Calculations on cubic LaRu4Sb12 (Im-3) with LDA yield a volume of 22.9 Å³/atom. With B3LYP, we obtain for bixbyite Dy2O3 a volume of 15.3 Å³/atom. In experiments on it, the volume is 15.01 Å³/atom (diffraction). With LAK, we obtain for orthorhombic CrCl2 (Pnnm) a volume of 23.7 Å³/atom. In experiments on CrCl2 (Pnnm), the volume is 22.88 Å³/atom (diffraction). With HSEsol, we obtain for BaTe4O9 (C2/c) a volume of 16.5 Å³/atom. Experimentally, it has a volume of 16.88 Å³/atom (293 K, diffraction). Calculations on CsCl-type YMg with BEEF-vdW yield a volume of 27.5 Å³/atom. In experiments on it, the volume is 27.37 Å³/atom (diffraction). With SCAN, we obtain for orthorhombic perovskite NaOsO3 a volume of 10.7 Å³/atom. With HSEsol, we obtain for cubic NdPt2 (Fd-3m) a volume of 18.8 Å³/atom. Measurements on it find a volume of 18.98 Å³/atom (diffraction). With optB88-vdW, we obtain for pyrite-type NiS2 a volume of 15.1 Å³/atom. Measurements on it find a volume of 15.33 Å³/atom (diffraction).